Computed values

Co2Te5 (C2/c) | DFT-r2SCAN | formation energy: -0.1 eV per atom
TiPd₆In (#123) | DFT-r2SCAN | nearest neighbours (Pd–Pd): 2.73 Å | nearest neighbours (Ti–Pd): 2.73 Å | nearest neighbours (Pd–In): 2.79 Å
La2NiFeO6 (C2/m) | r2SCAN+U | site moments (Ni): 1.48 μB | site moments (Fe): 3.73 μB
ZrCoZnAl (#216) | DFT-r2SCAN | magnetic moment: 0.0 μB per atom
Sr3Cr2ZrO9 (C2) | r2SCAN+U | formation energy: -3.0 eV per atom
Rb₃P₂Cl₉ (#164) | r2SCAN+rVV10 | nearest neighbours (P–Cl): 2.23 Å | nearest neighbours (Rb–Cl): 3.38 Å
NiSe₂Br (#12) | r2SCAN+rVV10 | reflectance (450 nm): 43 % | reflectance (550 nm): 46 % | reflectance (633 nm): 49 % | reflectance (650 nm): 50 %
KTl₂NpCl₈ (#10) | DFT-HSE06 | calculated band gap: 0.5 eV
SrCaMnWO₆ (#216) | r2SCAN+U | field gradient Vzz (W): -0.047 ×10²¹ V/m² | field gradient's asymmetry (W): 0.00 | field gradient Vzz (O): -0.82 ×10²¹ V/m² | field gradient's asymmetry (O): 0.62 | quadrupole coupling size (O): 0.510 MHz | highest NQR line (O): 0.144 MHz
AuIn2Ga (R3m) | DFT-r2SCAN | formation energy: -0.1 eV per atom
La₁₂Ni₆Te (#204) | DFT-r2SCAN | electrons per atom (filled shells, Te 5s): 1.7 | band centre from the Fermi level (filled shells, Te 5s): -12.04 eV | electrons per atom (filled shells, Te 5p): 4.5 | band centre from the Fermi level (filled shells, Te 5p): -3.86 eV
ScCu6Zn6 (Immm) | DFT-r2SCAN | reflectance (450 nm): 54 % | reflectance (550 nm): 68 % | reflectance (633 nm): 75 % | reflectance (650 nm): 76 %
Al3O4F (Cc) | DFT-r2SCAN | mean Bader basin volume (Al): 3.2 Å³ | mean Bader basin volume (O): 12.6 Å³ | mean Bader basin volume (F): 11.6 Å³
strontium orthostannate (#138) | GW (G0W0@r2SCAN) | calculated least direct gap: 5.22 eV | quasiparticle weight at valence top: 0.77 | quasiparticle weight at conduction bottom: 0.84 | calculated band gap with spin-orbit coupling: 5.22 eV | calculated least direct gap with spin-orbit coupling: 5.22 eV; vs experimental value: Sr2SnO4 (Cmce): optical gap = 4.6 eV (roughly, at an unstated temperature, by optical absorption)
Ba8Ag (I4/mmm) | DFT-r2SCAN | shear modulus: 5.5 GPa | Young's modulus: 13.7 GPa | Poisson ratio: 0.25 | density: 3.91 g/cm³ | hydrostatic bulk modulus: 9.0 GPa | universal anisotropy index: 0.55
C₁₆H₁₂FeN₈ (#15) | r2SCAN+rVV10 shifted to the HSE06 gap | refractive index at long wavelengths: 1.82 | electronic permittivity: 3.32 | refractive index at 589 nm: 1.88 | birefringence at long wavelengths: 0.146 | birefringence at 589 nm: 0.173 | Abbe number: 17